DFT results

Q: What does MACE-MPA-0 (machine-learned potential) give for Ni2PtY3 (P4/mmm)?
A: The mean atomic volume is 20.2 Å3/atom.

Q: What does r²SCAN+SOC give for RuTa3 (Immm)?
A: The mean atomic volume is 16.8 Å3/atom.

Task: estimate the PET-OMAD-S (machine-learned potential) result for CdMgS2 (I-42d).
Answer: mean atomic volume 23.6 Å3/atom

Q: What does rVV10 give for ZnPbBr4 (P2/m)?
A: The mean atomic volume is 30.5 Å3/atom.

Task: estimate the DFT-PBEsol result for SiC3O8 (C2).
Answer: mean atomic volume 10.0 Å3/atom

Q: What does DFT-r2SCAN give for CoRh7 (Fm-3m) (remark: not the ground state)?
A: The mean atomic volume is 13.5 Å3/atom.

In experiments on K3OI (Pm-3m), the volume is 29.49 Å³/atom (diffraction).
Q: What does SevenNet-0 (machine-learned potential) give for K3OI (Pm-3m)?
A: The mean atomic volume is 30.8 Å3/atom.

Task: estimate the DFT-r2SCAN result for HgRbTeTl (F-43m).
Answer: mean atomic volume 36.1 Å3/atom

Task: estimate the DFT-r2SCAN result for GaInLi2Se4 (I-4).
Answer: mean atomic volume 24.8 Å3/atom

Task: estimate the DFT-r2SCAN result for BCuS2 (I-42d) (+0.75% isotropic strain within the (100) plane).
Answer: mean atomic volume 14.2 Å3/atom

Q: What does PET-MAD-S 1.6 (machine-learned potential) give for LaPdPtY (Amm2)?
A: The mean atomic volume is 23.7 Å3/atom.

Q: What does DFT-PBEsol give for RbMgAuS2 (Cmme)?
A: The mean atomic volume is 24.9 Å3/atom.